Q: What does DFT-r2SCAN give for LiCaTlPb (F$\bar{4}$3m)?
A: The average volume per atom is 26.0 Å3/atom.

Q: What does DFT-r2SCAN give for GdRu$_2$SiP (I4mm)?
A: The average volume per atom is 16.2 Å3/atom.

Task: estimate the DFT-r2SCAN result for Ta$_5$W$_4$Fe (P4/mmm).
Answer: average volume per atom 16.4 Å3/atom

Q: What does r²SCAN+rVV10 give for C$_{11}$H$_{11}$Br$_2$N$_2$Sb (P2$_1$/m)?
A: The average volume per atom is 11.9 Å3/atom.

Task: estimate the DFT-r2SCAN result for Ti4Fe3Ir (P4/mmm).
Answer: average volume per atom 13.7 Å3/atom

Q: What does DFT-r2SCAN give for olshanskyite (Ca$_2$[B$_3$O$_3$(OH)$_6$](OH)·3H$_2$O)?
A: The average volume per atom is 8.0 Å3/atom.
Experimentally, it has a volume of 8.11 Å³/atom (diffraction).

Task: estimate the r²SCAN+rVV10 result for AcGaSe$_2$ (P2$_1$/m).
Answer: average volume per atom 26.7 Å3/atom

Task: estimate the r²SCAN+rVV10 result for C$_{10}$H$_{22}$Cl$_6$Ga$_2$Se$_2$ (P$\bar{1}$).
Answer: average volume per atom 12.2 Å3/atom
As measured, it has a volume of 12.73 Å³/atom (120 K, diffraction).

Q: What does DFT-r2SCAN give for Sc$_2$Ni$_2$Rh$_4$P (I4/mmm)?
A: The average volume per atom is 14.4 Å3/atom.

Q: What does DFT-r2SCAN give for Na3CdIn2O6 (C2/m)?
A: The average volume per atom is 12.5 Å3/atom.

Task: estimate the DFT-r2SCAN result for Mg$_5$Rh$_6$Zn (Immm).
Answer: average volume per atom 14.5 Å3/atom

Task: estimate the DFT-r2SCAN result for PtAg$_3$ (P$\bar{6}$m2).
Answer: average volume per atom 16.6 Å3/atom

Task: estimate the r²SCAN+rVV10 result for RbYbSiS4 (P212121).
Answer: average volume per atom 25.0 Å3/atom

Q: What does r²SCAN+rVV10 give for Zn(BF$_4$)$_2$ (C2/m)?
A: The average volume per atom is 11.3 Å3/atom.

Q: What does DFT-r2SCAN give for Ca3RhZn8 (R3m)?
A: The average volume per atom is 17.5 Å3/atom.

Task: estimate the DFT-r2SCAN result for PrCdAsO (P4/nmm).
Answer: average volume per atom 20.5 Å3/atom

Task: estimate the r²SCAN+rVV10 result for C6H12MnN8O4 (P-1).
Answer: average volume per atom 9.5 Å3/atom
When it is measured, the volume is 10.08 Å³/atom (293 K, diffraction).

Task: estimate the DFT-r2SCAN result for CrCoSi (Pnma).
Answer: average volume per atom 12.0 Å3/atom

Task: estimate the r²SCAN+rVV10 result for C9H6Br3F6N3O4S2 (P-1).
Answer: average volume per atom 13.3 Å3/atom

Q: What does r²SCAN+U give for AgCuFe$_2$O$_4$ (P$\bar{6}$m2)?
A: The average volume per atom is 11.9 Å3/atom.

Q: What does DFT-r2SCAN give for HfFe$_8$Al$_3$ (P3m1)?
A: The average volume per atom is 13.2 Å3/atom.

Q: What does DFT-r2SCAN give for Nb2PtCu (P4/mmm)?
A: The average volume per atom is 15.6 Å3/atom.

Q: What does DFT-r2SCAN give for Zr2Fe7 (C2/m)?
A: The average volume per atom is 14.0 Å3/atom.

Task: estimate the DFT-r2SCAN result for NiAsSe (P2$_1$/c).
Answer: average volume per atom 17.1 Å3/atom
Experimentally, NiAsSe (P213) has a volume of 16.66 Å³/atom (diffraction).

Task: estimate the DFT-r2SCAN result for MgPtCm2O6 (P21/c).
Answer: average volume per atom 12.1 Å3/atom

Task: estimate the DFT-r2SCAN result for La4Ag2S (C2/m).
Answer: average volume per atom 30.2 Å3/atom

Task: estimate the DFT-r2SCAN result for BaGeTeO$_6$ (P312).
Answer: average volume per atom 14.7 Å3/atom

Q: What does DFT-r2SCAN give for ScPd9Cu2 (P4/mmm)?
A: The average volume per atom is 14.7 Å3/atom.

Q: What does DFT-r2SCAN give for Mn$_3$Zr$_3$S$_8$ (R$\bar{3}$m)?
A: The average volume per atom is 21.0 Å3/atom.

Task: estimate the r²SCAN+rVV10 result for Sr$_2$PuS$_4$ (Pbam).
Answer: average volume per atom 26.3 Å3/atom

Q: What does DFT-r2SCAN give for NbO(AsO$_4$) (Pna2$_1$)?
A: The average volume per atom is 15.3 Å3/atom.

Task: estimate the DFT-r2SCAN result for YHf$_4$S$_8$ (R$\bar{3}$m).
Answer: average volume per atom 22.1 Å3/atom